DFT results

Crystal, Space group, Case, Theory, Cell volume per atom [Å³ per atom], lab value
C₂Sc, "P6/mmm, No. 191", -, PBE, 8.5, -
C₇Ge, "P4̄3m, No. 215", -, GFN1-xTB (tight binding), 7.1, -
fcc iridium, "Fm3̄m, No. 225", +2.4% [001] uniaxial strain, PBEsol, 14.2, unstrained Ir (Fm-3m): volume = 14.15 Å³/atom (diffraction)
Nb2SiAs, P63/mmc, -, PET-OMAD-S (machine-learned potential), 17.2, -
cristobalite-type boron orthophosphate, -, external pressure of 1.5 GPa, PET-OMat-S (machine-learned potential), 10.7, BPO4 (I-4) at ambient pressure: volume = 10.38 Å³/atom (diffraction)
TiS, P-6m2, -, PBEsol, 14.3, TiS (R-3m): volume = 14.86 Å³/atom (diffraction)
3R-copper(I) gallium oxide, -, +2% (0001) biaxial strain, PET-OMAD-S (machine-learned potential), 11.3, unstrained CuGaO2 (R-3m): volume = 11.32 Å³/atom (diffraction)
AsNaSr, "P6̄2m, No. 189", -, rev-vdW-DF2, 27.1, volume = 27.04 Å³/atom (diffraction)
K, Im-3m, -1% uniaxial strain along [110], MACE-MPA-0 (machine-learned potential), 74.6, "unstrained K (Im-3m): volume = 71.77 Å³/atom (66 K, diffraction)"
defect chalcopyrite cadmium selenogallate, -, -, PBEsol, 25.3, volume = 25.28 Å³/atom (diffraction)
calcite calcium carbonate, -, -1.5% [0001] uniaxial strain, PBEsol, 12.1, unstrained CaCO3 (R-3c): volume = 12.25 Å³/atom (diffraction)
CdPbS2, P-4m2, -, PET-OMAD-S (machine-learned potential), 29.5, -